With DFT-PBE, we obtain for t-elemental selenium (under an applied pressure of 1 GPa) a computed direct band gap of 0.810 eV. Experimentally, Se (P3221) at ambient pressure has a smallest direct gap of 1.95 eV (at an unstated temperature).
With hybrid DFT (HSE06), we obtain for a 2D form of ordered GeS0.75Se0.25 a computed direct band gap of 1.825 eV.
Calculations on rhombohedral germanium(II) telluride with DFT-PBEsol yield a computed direct band gap of 0.501 eV.
Calculations on Mg2ZnO3 (space group No. 164) (+3% (0001) biaxial strain, out-of-plane dimension fixed) with HSE03 yield a computed direct band gap of 4.346 eV.
Calculations on Tl2InI3 (space group Cmmm) (at 3 GPa) with HSE06@PBE yield a computed direct band gap of 1.367 eV.
With r2SCANh, we obtain for Pb2BiTaO6 (space group Pmm2) a computed direct band gap of 2.547 eV.
Calculations on ordered Mg0.5Zn0.5O (space group No. 12) ((001)-plane biaxial strain: +3%) with HSE06@PBE yield a computed direct band gap of 3.895 eV. Experimentally, Mg0.5Zn0.5O (alloy, P63mc) has a band gap of 4.5 eV (film).
Calculations on Pb2SnTiO6 (space group No. 99) with mBJ yield a computed direct band gap of 3.401 eV.
With hybrid DFT (HSE06), we obtain for a 2D form of HfSSe a computed direct band gap of 1.699 eV.
With WC, we obtain for CuGaBr4 (space group No. 12) a computed direct band gap of 0.429 eV.
Calculations on MgZn5O6 (space group No. 8) ((001)-plane biaxial strain: +1.6%) with HSE06@PBE yield a computed direct band gap of 2.717 eV.
With hybrid DFT (HSE06), we obtain for MgZn3O4 (space group Cm) a computed direct band gap of 2.963 eV. Experiment gives Mg0.25Zn0.75O (alloy, wurtzite, P63mc) a band gap of 3.8 eV (film, 300 K, optical absorption).